Computed values

We ran DD-r²SCANH with spin-orbit coupling on BeCs₂GeTe₄ (Cc) and found that its theoretical band gap is 1.32 eV.

We ran G0W0 with spin-orbit coupling on HfRa₂O₄ (Pbam) and found that its theoretical band gap is 4.43 eV.

We ran r2SCAN on Nb₂SnO₆ (Pmm2) and found that its theoretical band gap is 1.32 eV. As measured, Nb2SnO6 (C2/c) has an optical gap of 2.3 eV (powder, diffuse reflectance).

We ran G0W0 with spin-orbit coupling on NbHfONS₂ (P2₁) and found that its theoretical band gap is 2.41 eV.

When K₂SnSi₃O₉·H₂O (P2₁2₁2₁) is calculated with HSE06, the theoretical band gap is 6.04 eV.

When CsFeF6 (R-3) is calculated with HSE06, the theoretical band gap is 4.26 eV.

We ran HSE06 on ErCl₃ (Pnnm) (remark: 4f levels left out) and found that its theoretical band gap is 6.16 eV.

When La₃SrTe₄ (Pm3̄m) is calculated with PBEsol, the theoretical band gap is 0.00 eV.

We ran HSE06 on sulvanite-type TaCu₃Te₄ and found that its theoretical band gap is 1.79 eV.

We ran HSE06+D3 on SbSiSe3 (P21/c) and found that its theoretical band gap is 1.82 eV.

We ran DD-RSH-CAM on CH₂B₃N₃ (Pmm2) and found that its theoretical band gap is 7.11 eV.

When ordered Ge₀.₇₅Si₀.₂₅O₂ (Cmmm) is calculated with HSEsol, the theoretical band gap is 4.74 eV.

We ran r²SCANh on Ti₃Zn₂O₈ (C2/m) and found that its theoretical band gap is 3.65 eV.

We ran HSE06 on Ge₃As₄ (I4̄2m) and found that its theoretical band gap is 0.23 eV.

We ran HSE06 on MgPb₄Se₅ (C2/m) and found that its theoretical band gap is 0.99 eV.

We ran HSE06 on ErLuO₄ (Cm) (remark: 4f levels left out) and found that its theoretical band gap is 5.92 eV.

We ran r2SCAN on TaNb2Sn (P4/mmm) and found that its theoretical band gap is 0.00 eV.

We ran HSE06 on SnZnCs₄Sb₂Te₂ (Pccm) and found that its theoretical band gap is 1.36 eV.

When TaPbBaKO₆ (F4̄3m) is calculated with HSE06, the theoretical band gap is 3.23 eV.

When Bi₂Te₃ (Immm) is calculated with HSE06+D3 (remark: without spin-orbit coupling), the theoretical band gap is 0.11 eV. As measured, Bi2Te3 (rhombohedral tetradymite, R-3m) has a band gap of 0.13 eV (earlier experiments).

When Be₇Zn₂HgTe₁₀ (P4̄m2) is calculated with HSE06, the theoretical band gap is 1.85 eV.

When Re₂PbO₆ (R3̄m) is calculated with r²SCAN+rVV10, the theoretical band gap is 0.00 eV.

When PbGe₄Si₃ (I4̄2m) is calculated with HSE06, the theoretical band gap is 0.51 eV.

When Bi₂Ge₃Se₆ (Cm) is calculated with HSE06, the theoretical band gap is 0.85 eV.